Within LDA, InGaSb2 [P3m1] (biaxial ε∥ = -3.6%, (10-10) plane) is found to have a cell volume per atom of 29.4 Å³/atom. Within LDA, Ta2O5 (tantala) [Cmmm] (relaxed from Cmmm) (remark: without LO-TO splitting) is found to have a highest-frequency Γ mode without LO–TO splitting of 875 cm-1. Within PBE, Rh (rhodium metal) [Fm-3m] is found to have a cell volume per atom of 14.0 Å³/atom. In experiments on it, the volume is 13.75 Å³/atom (diffraction). Sr2CoTeO6 [I4/m] was studied in PET-OMat-S (machine-learned potential), where its cell volume per atom equals 13.0 Å³/atom.